Calculations on the 197Au nuclear gamma resonance (NGR) spectrum of La<sub>4</sub>PdAu (space group P4/mcc, #124) with DFT (r2SCAN) yield a quadrupole splitting ΔE<sub>Q</sub> of Au of 0.38 mm/s, a gold electric field gradient (V<sub>zz</sub>) of 3.63 ×10²¹ V/m² and a η<sub>Q</sub>(Au) of 0.00.
Calculations on BaLaAuTe<sub>3</sub> (space group Pnma, #62) with r2SCAN+rVV10 yield a gold electric field gradient (V<sub>zz</sub>) of -6.21 ×10²¹ V/m², a η<sub>Q</sub>(Au) of 0.51, an absolute value of eQV_zz/h at the gold nucleus of 82.1 MHz and a maximum gold nuclear quadrupole resonance (NQR) frequency of 42.8 MHz.
Calculations on Mg on Sc's site in Sr6Sc2Al4O15 (space group C2) (in the growth that favours it most) with r2SCAN with HSE06 band edges yield a ΔH<sub>f</sub> (E<sub>F</sub> = E<sub>VBM</sub> + E<sub>g</sub>/2) of -0.50 eV.
Calculations on WFeNiIr (space group I-4m2, #119) with r2SCAN+SOC yield a m<sub>orb</sub>(W) for M ∥ c of 0.041 μB, a m<sub>orb</sub>(Ni) for M ∥ c of -0.015 μB and a m<sub>orb</sub>(W) for M ∥ a of 0.006 μB.
With DFT (r2SCAN), we obtain for the 197Au nuclear gamma resonance (NGR) spectrum of AuIn<sub>5</sub> (space group C2/m, #12) a quadrupole splitting ΔE<sub>Q</sub> of Au of -0.70 mm/s, a gold electric field gradient (V<sub>zz</sub>) of -6.51 ×10²¹ V/m² and a η<sub>Q</sub>(Au) of 0.33.
Calculations on Ti<sub>Al</sub> in Ba<sub>3</sub>AlF<sub>9</sub> (space group Pnma, #62) with r2SCAN with HSE06 band edges yield a (+/0) defect level above the top of the valence band of 4.94 eV, a donor ionization energy (+/0) of 4.01 eV, an acceptor ionization energy (0/-) of 6.93 eV, a (0/-) defect level below the bottom of the conduction band of 2.02 eV, a (-/2-) defect level above the top of the valence band of 8.01 eV and a (-/2-) defect level below the bottom of the conduction band of 0.94 eV.
With DFT (r2SCAN), we obtain for Y2Pd4GeSi3 (space group P-4m2) a Pugh ratio (K/G) of 3.20.
With HSE06+SOC, we obtain for low-temperature monoclinic BaBiO3 (space group P21/c) an intrinsic carrier concentration at room temperature of 2.4e+14 per cm³.
With DFT (r2SCAN), we obtain for SrHf(BO3)2 (space group R-3) a polaron effective mass m<sub>p</sub>* (holes) of 9.5 m0.
Calculations on the cubic C(110)/tetragonal CdZnTe<sub>2</sub>(100) [zincblende (110)] interface with r2SCAN+rVV10 yield an interface separation energy of 1.15 J/m^2 and an interface dipole barrier of 1.13 eV.
Calculations on Ca<sub>4</sub>(CN<sub>2</sub>)N<sub>2</sub> (space group Pnma, #62) (at 300 K) with DFT (r2SCAN) yield a lattice contribution to the thermal conductivity along a within one grain of size 100 nm of 1.8 W m-1 K-1, a κ<sub>L</sub> ∥ b (within one 100 nm grain) of 5.5 W m-1 K-1 and a lattice thermal conductivity κ<sub>L</sub> of an individual 100 nm crystallite along the c axis of 1.6 W m-1 K-1.
Calculations on Sr<sub>2</sub>Pd<sub>4</sub>AuSn<sub>3</sub> (space group P-4m2, #115) with DFT (r2SCAN) yield a gold electric field gradient (V<sub>zz</sub>) of 8.12 ×10²¹ V/m² and a η<sub>Q</sub>(Au) of 0.00.
Calculations on a neutral In vacancy in Cu2ZnIn2S5 (space group Cm) (site 2a at 0.8 0 0.82, In-rich) with DFT (r2SCAN) (remark: ends as Cu on In's site beside a vacancy of Cu) yield an E<sub>form</sub> of 1.4 eV.
With r2SCAN+U, we obtain for CaCrSi<sub>4</sub>O<sub>10</sub> (space group P4/ncc, #130) (at 300 K) a median heat-carrier MFP of 3.4 nm and a median τ of heat-carrying phonons of 1.5 ps.
Calculations on a nearest-neighbor In<sub>Si</sub>–Sn<sub>Si</sub> pair in Si with DFT (r2SCAN) yield an acceptor ionization energy (0/-) of 0.21 eV.
With DFT (r2SCAN), we obtain for AuZn5 (space group Cm) a gold electric field gradient (V<sub>zz</sub>) of 5.33 ×10²¹ V/m², a η<sub>Q</sub>(Au) of 0.39, an absolute value of eQV_zz/h at the gold nucleus of 70.5 MHz and a maximum gold nuclear quadrupole resonance (NQR) frequency of 36.1 MHz.
Calculations on SrPt<sub>2</sub>Au<sub>3</sub> (space group P6/mmm, #191) with DFT (r2SCAN) yield a platinum electric field gradient (V<sub>zz</sub>) of -12.9 ×10²¹ V/m² and a η<sub>Q</sub>(Pt) of 0.00.
With r2SCAN+rVV10 shifted to the HSE06 gap, we obtain for NaTeCl<sub>6</sub> (space group C2/m, #12) a long-wavelength refractive index of 2.20, an optical dielectric constant of 4.87, a n(589 nm) of 1.95, a long-wavelength birefringence of 0.343, a birefringence at 589 nm of 0.294 and a threshold energy for direct absorption of 1 per micrometer of 0.97 eV.
With r2SCAN+rVV10 shifted to the HSE06 gap, we obtain for K<sub>3</sub>PuBr<sub>7</sub> (space group Cm, #8) a n(589 nm) of 1.44 and an α at 589 nm (direct transitions only) of 5.0 per μm.
Calculations on cubic CdTe(100)/tetragonal PbBrF(001) with r2SCAN+rVV10 with HSE06 band edges yield a conduction band offset (CdTe relative to PbBrF) of 0.53 eV.
Calculations on Zr6Co5Cu (space group Immm) with r2SCAN+SOC yield a μ<sub>orb</sub> of Cu (spins ∥ b) of 0.007 μB.
Calculations on La6CrO12 (space group R-3) with HSE06+SOC (remark: The holes are so heavy that they may hop rather than move in bands, which the calculation assumes) yield an intrinsic Seebeck coefficient at 900 K with DOS scattering of 910 uV/K.
With r2SCAN+rVV10, we obtain for the VS<sub>2</sub>–monolayer BiOI interface a shift of the vacuum level caused by the 2D overlayer of -0.190 eV.
Calculations on CeAuAl (space group Pnma, #62) with DFT (r2SCAN) yield a gold electric field gradient (V<sub>zz</sub>) of 12.8 ×10²¹ V/m², a η<sub>Q</sub>(Au) of 0.54, an absolute value of eQV_zz/h at the gold nucleus of 170 MHz and a maximum gold nuclear quadrupole resonance (NQR) frequency of 89.0 MHz.
With r2SCAN+rVV10 with HSE06 band edges, we obtain for cubic Y<sub>3</sub>Al<sub>5</sub>O<sub>12</sub>(110)/orthorhombic ZnSb(010) (remark: this method missed its lab check) a conduction band offset (Y<sub>3</sub>Al<sub>5</sub>O<sub>12</sub> relative to ZnSb) of 2.14 eV.
As measured, Tl2Hg3S4 (C2/c) has an optical gap of 2.05 eV (at an unstated temperature). With G0W0 and the Wannier-Mott model, for the lowest exciton, which may be dark or indirect, we obtain for Tl2Hg3S4 (space group C2/c) (on the r2SCAN+rVV10 structure) (remark: estimated for the indirect exciton, with the direct one at 2.53 eV, and with the binding by the Wannier–Mott model) a calculated E<sub>g</sub>^opt of 2.39 eV.
With r2SCAN+rVV10, we obtain for K<sub>2</sub>Hg<sub>2</sub>HfI<sub>6</sub> (space group C2/m, #12) an absolute value of eQV_zz/h at the mercury nucleus of 36.2 MHz, a maximum mercury nuclear quadrupole resonance (NQR) frequency of 19.5 MHz and a η<sub>Q</sub>(Hf) of 0.03.
With r2SCAN with HSE06 band edges, we obtain for H vacancy in Sr2(NO3)(OH)3 (space group P-62m) a ZPL position for hole capture by a center of charge -1 of 2.97 eV.
Calculations on YCuO<sub>3</sub> (space group Pbcm, #57) with r2SCAN+SOC (remark: The undoped crystal's own electrons and holes change the coefficient by 10 μV/K or more up to 10¹⁸ per cm³ at 900 K, and the second set's often at heavier doping and lower temperature too. Those values hang on the gap, and on giving electrons and holes the same relaxation time. r2SCAN usually makes a gap too narrow) yield an intrinsic Seebeck coefficient at 600 K with DOS scattering of 824 uV/K.
With HSE06+SOC, we obtain for Cu2S (space group P43212) an a-axis Seebeck coefficient α<sub>a</sub> (undoped, T = 900 K) of -740 uV/K and an intrinsic S<sub>cc</sub>(900 K) of -792 uV/K.
Calculations on Fe<sub>5</sub>Al<sub>4</sub> (space group I4/mmm, #139) with r2SCAN+SOC yield a MAE density of -0.18 MJ/m³ and a magnetic anisotropy energy (MAE) of -0.027 meV per magnetic atom.
Calculations on H<sub>i</sub> in marcasite FeS<sub>2</sub> (space group Pnnm, #58) with hybrid DFT (HSE06) (remark: further charges may be stable) yield a (+/-) defect level above the top of the valence band of 1.39 eV and a (+/-) defect level below the bottom of the conduction band of 0.84 eV.